First-principles data

| Formula | Space group | System | Functional | Result | measured |
|---|---|---|---|---|---|
| 4H-SiC | P63mc | P substituting for C (site 2 of 2), 1 in 16 | r2SCAN | unit-cell parameter a 3.114 Å; cell length c 10.21 Å; mean distance between the dopant and its 4 nearest neighbours 2.169 Å; change in average atomic volume 3.845 % | - |
| AlGa5P6 | No. 156 | Cd_Ga (site 3 of 5), site fraction 1/15 | PBEsol | unit-cell parameter a 3.842 Å; cell length c 19.09 Å; mean distance between the dopant and its 4 nearest neighbours 2.500 Å; change in average atomic volume 1.012 % | - |
| MoTaCN | No. 156 | - | PBE | unit-cell parameter a 2.933 Å; cell length c 5.784 Å; mass per unit volume 11.67 g/cm³; average nearest-neighbor distance ⟨dNN⟩ 2.199 Å; minimum nearest-neighbour distance 2.182 Å | - |
| fluorite-type Al2Cu | Fm-3m | Au substituting for Cu, 1 in 8 | PBEsol | unit-cell parameter a 5.769 Å; mean distance between the dopant and its 8 nearest neighbours 2.576 Å; change in average atomic volume 1.984 % | - |
| GaInSSe | - | Zn_Ga in a sheet, site fraction 1/9 | PBE | unit-cell parameter a 3.861 Å; vertical distance between the top and bottom atoms 5.075 Å; mean distance between the dopant and its 4 nearest neighbours 2.490 Å; ΔA_atom/A_atom 0.660 % | - |
| AlBNP | No. 25 | - | r2SCAN | unit-cell parameter a 2.802 Å; cell length b 3.336 Å; cell length c 4.771 Å | - |
| GeP3 | No. 166 | - | PBEsol | unit-cell parameter a 7.052 Å; cell length c 9.506 Å; mass per unit volume 4.029 g/cm³; average nearest-neighbor distance ⟨dNN⟩ 2.296 Å; minimum nearest-neighbour distance 2.240 Å | a = 6.989, c = 9.986 Å (SnP3 type, high-pressure phase, hexagonal axes) |
| delta-MoN | No. 186 | - | PBEsol | unit-cell parameter a 5.678 Å; cell length c 5.628 Å | a = 5.725, c = 5.608 Å (hexagonal, N superlattice) |
| Hf2SnSiO8 | No. 47 | Al_Hf (site 2 of 2), site fraction 1/6 | PBE | unit-cell parameter a 3.085 Å; cell length b 6.617 Å; cell length c 6.682 Å; mean distance between the dopant and its 6 nearest neighbours 2.019 Å; change in average atomic volume -2.205 % | - |
| Re3MoS4Te4 | No. 160 | Sb_Mo, site fraction 1/4 | r2SCAN | unit-cell parameter a 7.145 Å; cell length c 18.37 Å; mean distance between the dopant and its 3 nearest neighbours 2.658 Å; change in average atomic volume 3.048 % | - |
| Si5C | No. 12 | - | PBE | unit-cell parameter a 18.79 Å; cell length b 3.597 Å; cell length c 6.401 Å | - |
| As | No. 64 | Si_As, site fraction 1/24 | PBE+D3(BJ) | unit-cell parameter a 3.709 Å; cell length b 10.90 Å; cell length c 4.244 Å; mean distance between the dopant and its 3 nearest neighbours 2.435 Å; change in average atomic volume -1.373 % | - |
| vacancy-ordered double perovskite PtRb2I6 | - | - | PBEsol | unit-cell parameter a 11.14 Å; mass per unit volume 5.411 g/cm³; average nearest-neighbor distance ⟨dNN⟩ 2.953 Å; mean interatomic distance between rubidium and its 12 nearest neighbouring atoms 3.942 Å | a = 11.217 Å (diffraction) |
| ZnHgSiSe4 | No. 82 | Al_Si, site fraction 1/5 | PBEsol | unit-cell parameter a 5.412 Å; cell length c 11.65 Å; mean distance between the dopant and its 4 nearest neighbours 2.407 Å; change in average atomic volume 0.435 % | - |
| Zn3S2Se | No. 146 | In_Zn (site 4 of 4), site fraction 1/12 | PBEsol | unit-cell parameter a 6.747 Å; cell length c 19.23 Å; mean distance between the dopant and its 4 nearest neighbours 2.645 Å; change in average atomic volume 3.835 % | - |
| RbInTe2 | - | (101) film, about 8 Å thick | PBEsol | unit-cell parameter a 8.751 Å; cell length b 11.42 Å; average nearest-neighbor distance ⟨dNN⟩ 2.951 Å; vertical distance between the top and bottom atoms 6.756 Å | - |
| CdPb3Te4 | No. 166 | - | PBEsol | unit-cell parameter a 4.481 Å; cell length c 43.72 Å; mass per unit volume 8.154 g/cm³; average nearest-neighbor distance ⟨dNN⟩ 3.141 Å; minimum nearest-neighbour distance 3.040 Å | - |
| WN | No. 186 | - | PBE | unit-cell parameter a 2.916 Å; cell length c 6.443 Å | - |
| AlInO3 | No. 194 | Si_Al, site fraction 1/6 | PBE | unit-cell parameter a 3.302 Å; cell length c 11.99 Å; mean distance between the dopant and its 5 nearest neighbours 1.782 Å; change in average atomic volume 0.770 % | - |
| TiAs | P63/mmc | - | PBEsol | unit-cell parameter a 3.601 Å; cell length c 11.97 Å | a = 3.64, c = 12.05 Å (B_i) |
| ordered Cd0.5Hg0.5S | No. 156 | As_S (next to 1 Cd and 3 Hg), site fraction 1/18 | PBE | unit-cell parameter a 4.222 Å; cell length c 6.925 Å; mean distance between the dopant and its 4 nearest neighbours 2.595 Å; change in average atomic volume 0.585 % | - |
| PdPtTi2Si2 | No. 31 | - | PBE | unit-cell parameter a 3.806 Å; cell length b 6.361 Å; cell length c 7.411 Å | - |
| Pt2CdZn | P4/mmm | In substituting for Cd, 1 in 8 | PBEsol | unit-cell parameter a 2.906 Å; cell length c 7.267 Å; mean distance between the dopant and its 12 nearest neighbours 2.880 Å; change in average atomic volume 0.171 % | - |
| Ba3SiO5 | I4/mcm | Sb substituting for Si, 1 in 4 | PBEsol | unit-cell parameter a 7.261 Å; cell length c 11.54 Å; mean distance between the dopant and its 4 nearest neighbours 1.961 Å; change in average atomic volume 4.018 % | - |
| PbGePBr | No. 31 | Al_Ge, 12.5% Al-doped | rev-vdW-DF2 | unit-cell parameter a 3.853 Å; cell length b 11.52 Å; cell length c 4.582 Å; mean distance between the dopant and its 3 nearest neighbours 2.397 Å; change in average atomic volume -0.398 % | - |
| InN | No. 216 | Sn_In, site fraction 1/16 | PBEsol | unit-cell parameter a 4.994 Å; mean distance between the dopant and its 4 nearest neighbours 2.096 Å; change in average atomic volume 0.286 % | - |
| ordered ZnS0.5Se0.5 | No. 115 | Cl_S, site fraction 1/8 | PBE | unit-cell parameter a 3.993 Å; cell length c 5.623 Å; mean distance between the dopant and its 4 nearest neighbours 2.647 Å; change in average atomic volume 2.785 % | - |
| wurtzite InAs | P63mc | - | PBEsol | unit-cell parameter a 4.289 Å; cell length c 7.047 Å; mass per unit volume 5.614 g/cm³; average nearest-neighbor distance ⟨dNN⟩ 2.630 Å; minimum nearest-neighbour distance 2.630 Å | a = 4.274 Å (wurtzite); InAs (F-43m): density = 5.66 g/cm³ (300 K) |
| NiCo4Si10 | No. 12 | - | PBE | unit-cell parameter a 12.60 Å; cell length b 3.797 Å; cell length c 9.290 Å | - |
| defect chalcopyrite ZnGa2Te4 | I-4 | Pb substituting for Ga (site 1 of 2), 1 in 10 | PBE | unit-cell parameter a 6.121 Å; cell length c 12.06 Å; mean distance between the dopant and its 4 nearest neighbours 3.002 Å; change in average atomic volume 2.457 % | - |
| Bi3Sr4 | No. 220 | - | LDA | unit-cell parameter a 9.903 Å | a = 10.101 Å (diffraction) |
| TaHfSe4 | No. 164 | - | rev-vdW-DF2 | unit-cell parameter a 3.606 Å; cell length c 12.37 Å | - |